DFT results

formula, space group, system, theory, remark, result, observed
VTe2, -, sheet, HSEsol, -, magnetic moment 0.3 μB per atom, -
Li2TaNbO6, P4/m, at 8 GPa, GW (G0W0 from PBE), -, computed smallest direct gap 3.398 eV, -
Au (gold), I4/mmm, -, DFT (r2SCAN), -, bulk modulus 154 GPa, "Au (fcc, Fm-3m): bulk modulus = 180 GPa"
ZnTe, P6422, +1.5% biaxial strain in the (0001) plane, DFT (r2SCAN), -, volume 26 Å³ per atom, unstrained ZnTe (F-43m): volume = 28.08 Å³/atom (diffraction)
Li2PbNSb, P4/mmm, -, RPBE, without LO-TO splitting, highest zone-center phonon 370 cm⁻¹, -
CuAu-type InGaP2, -, -, DFT (PBEsol), -, density 4.521 g/cm³; mean distance to the nearest neighbour 2.417 Å; lattice constant a 3.989 Å; lattice constant c 5.689 Å; mean distance from the P site to its 4 nearest neighbours 2.452 Å, -
Cd2SeTe, Pmn21, -, Stillinger-Weber (force field), without LO-TO splitting, highest zone-center phonon 246 cm⁻¹, -
SrTiO3 (strontium titanium oxide), Imma, -2.4% biaxial strain in the (001) plane, r2SCAN+rVV10, doubtful, hole mass (harmonic mean over directions) 1.522 m_e, -
B2Al3P2As3, Imm2, -, revPBE+D3(BJ), -, volume 17 Å³ per atom, -
"beta-antimony(III,V) oxide", C2/c, -, WC, doubtful: it includes the strain energy of another functional's geometry, formation energy -1.4 eV per atom, SbO2 (phase not stated): formation enthalpy = -475.2 kJ/mol
wurtzite gallium mononitride, -, -, SevenNet-0+D3(BJ) (machine-learned potential), -, elastic constant C44 76.21 GPa; Poisson's ratio (Hill average) 0.298; Vickers hardness (empirical estimate) 13.17 GPa; longitudinal speed of sound in a polycrystal 7.088 km/s; transverse speed of sound in a polycrystal 3.803 km/s; elastic Debye temperature 559.7 K, "C44 = 101 GPa (wurtzite), Poisson's ratio = 0.23 (wurtzite), Vickers hardness = 12 GPa, longitudinal speed of sound = 7.799 km/s (single crystal, average of measured single-crystal elastic constants), transverse speed of sound = 4.444 km/s (single crystal, average of measured single-crystal elastic constants), Debye temperature = 600 K (298 K)"
CoAu2CuSn4, P2/m, -, SevenNet-l3i5 (machine-learned potential), -, volume 21 Å³ per atom, -
LiHgCrF6, P-31c, -, PBE+U, -, "computed gap between filled and empty bands at the mesh's k-points, which can be wider than the band gap (0 if under 0.1 eV) 2.56 eV", -
HgZnTe2, R3m, -, PET-MAD-S 1.6 (machine-learned potential), -, elastic constant C44 16.07 GPa; Poisson's ratio (Hill average) 0.319; longitudinal speed of sound in a polycrystal 3.120 km/s; transverse speed of sound in a polycrystal 1.607 km/s; elastic Debye temperature 168.9 K, -
HfPtSe4, C2/m, -1% biaxial strain in the (100) plane, r2SCAN+D3(BJ), -, "energy relative to the unstrained cell 2.006 meV/atom; mean in-plane stress, positive in tension -1.302 GPa", -
CaMgAsI, Pmm2, +1% biaxial strain in the (001) plane, DFT (PBEsol), -, computed smallest direct gap 1.310 eV, -
Li3Ag5O4, C2/m, -, hybrid DFT (HSE06), -, computed band gap 1.9 eV, -
Hf2TiN3, C2/c, -, PET-OMAD-S (machine-learned potential), -, energy relative to the Immm order -0.453 meV/atom, -
GaAl2BN4, Pmm2, -, vdW-DF-C09, -, volume 11 Å³ per atom, -
Ti5CoSb2, I4/mcm, -, DFT (PBE), -, volume 17 Å³ per atom, -
GeC3O8, C2, +4.5% biaxial strain in the (001) plane, DFT (r2SCAN), -, lattice constant a 6.186 Å; lattice constant b 6.172 Å; lattice constant c 5.894 Å; density 3.492 g/cm³; mean distance to the nearest neighbour 1.397 Å; shortest distance from C to its first shell of neighbours 1.359 Å, -
PbHg5S3Se3, Cm, -, LAK, doubtful: it includes the strain energy of another functional's geometry, formation energy -0.1 eV per atom, -
MoSi2-type Hf2Cu, I4/mmm, -, RPBE, -, density of states within about 0.2 eV of the Fermi level 0.492 states/eV per atom; mean Fermi velocity 4.025 10⁵ m/s, -
NaBa4Bi3O, I4/mcm, +1% uniaxial strain along [001], DFT (PBEsol), -, lattice constant a 8.682 Å; lattice constant c 17.12 Å; density 6.255 g/cm³; mean distance to the nearest neighbour 2.887 Å; shortest distance from Ba to its first shell of neighbours 2.549 Å; longest distance from Ba to its first shell of neighbours 2.549 Å, -
GaS (gallium monosulfide), -, two-dimensional crystal, DFT (PBE), without LO-TO splitting, highest zone-center phonon 357 cm⁻¹, -
Cs3TaNb2O9, Cmmm, -, DFT (PBEsol), -, formation energy -2.4 eV per atom, -
Ga3InSb4, Cm, -, DFT (PBE), -, mean distance from the Sb site to its 4 nearest neighbours 2.738 Å, -
GeZr4O10, I4/mmm, at 12 GPa, r2SCAN+rVV10, -, computed smallest direct gap 1.052 eV, -
Hf3Nb2O10, I4/mmm, -, DFT-LDA, -, density of states within about 0.4 eV of the Fermi level 0.545 states/eV per atom, -
Ge2Si, Imm2, at 8 GPa, DFT-LDA, without LO-TO splitting, highest zone-center phonon 449 cm⁻¹, -
wurtzite tin monocarbide, P63mc, "+1.5% biaxial strain in the (0001) plane, other dimensions held", DFT (PBEsol), -, computed band gap 0.8 eV, -
rock salt lead monoselenide, Fm-3m, -, DFT (PBEsol), -, volume 29 Å³ per atom, "volume = 28.67 Å³/atom (298 K, diffraction)"